DFT-PBEsol predicts that the (110) surface of Hf3AlN in Cmcm (9.5 Å film) has an electronic density of states near the Fermi level (within about 0.2 eV) of 0.845 states/eV per atom.
HSE06@PBE predicts that the (001) surface of LiAlO2 in P41212 (6.3 Å film) has an E_vac − E_VBM of 7.69 eV.
MACE-MPA-0 (machine-learned potential) predicts that a Ca₄Sb₂Se(11-20) slab in P-6m2 (9.9 Å thick film) has a specific surface energy of 0.44 J/m2.
PET-MAD-S 1.6 (machine-learned potential) predicts that the (11-20) surface of CuPt-ordered InGaSb2 in R3m (4.5 Å film) has a specific surface energy of 0.41 J/m2.
DFT (LDA) predicts that the (11-20) face of aluminum(III) oxide (Al₂O₃) in R-3 (7.2 Å thick film) has a conduction band minimum below the vacuum level of 4.19 eV. In the lab, Al2O3 (amorphous) shows an electron affinity of 3 eV.
EAM (force field) gives the Pt-Cu-Al compound PtCu₂Al₂ in C2/m a G_Hill of 38.38 GPa, a VRH Young's modulus of 104.3 GPa, a Hill-averaged Poisson ratio of 0.358, an aggregate compressional wave velocity V_P of 4.381 km s⁻¹, a transverse elastic wave velocity in the polycrystal of 2.060 km s⁻¹ and a Debye characteristic temperature from elastic data of 287.7 K.
DFT-PBE gives sodium lithium selenide (Na₇LiSe₄) in P-43m an ε(0) of 8.8.
DFT (r2SCAN) gives the As_P⁰ defect in B₁₂AsP in R3m (pure-element reservoirs, 56-atom supercell) an energy of formation of 0.82 eV.
DFT (r2SCAN) predicts that the (001) surface of MgHf2O5 in Cmcm (10.4 Å film) has a specific surface energy of 1.93 J/m2.
PBE+D3(BJ) gives a nanosheet of Janus PtSSe in P3m1 (thickness of 2 layers) an average nearest-neighbor distance of 2.448 Å, a distance between the outermost atomic planes of 7.415 Å and an average interlayer spacing of 4.862 Å.
DFT-PBEsol gives an orthorhombic nickel monogermanide(100) slab in Pnma (8.0 Å thick film) a specific surface energy of 2.03 J/m2.
PET-OMat-S (machine-learned potential) gives the Zn_Ca⁰ defect (site 1 of 3) in calcium zinc oxide (CaZnO₂) in P3m1 (pure-element reservoirs, 36-atom supercell) an energy of formation of 2.58 eV.
DFT-PBEsol gives L10 NiFe in P4/mmm a cell volume per atom of 10.7 Å3/atom. Experiment gives it a volume of 11.49 Å³/atom (diffraction).
DFT-PBEsol gives the B_N defect (next to 3 Mo and 3 W) in tungsten molybdenum nitride (WMo₃N₄) in P-6m2 (1 out of 16) an electronic density of states near the Fermi level (within about 0.4 eV) of 0.382 states/eV per atom.
PET-OMat-S (machine-learned potential) predicts that the Mg-Al-Cd compound Mg₃Al₂Cd₂ in Cm has a cell volume per atom of 20.7 Å3/atom.
rev-vdW-DF2 gives a neutral S vacancy (site 4 of 4) in InGa3S4 in P3m1 (32-atom cell, from the pure elements) an energy of formation of 3.10 eV.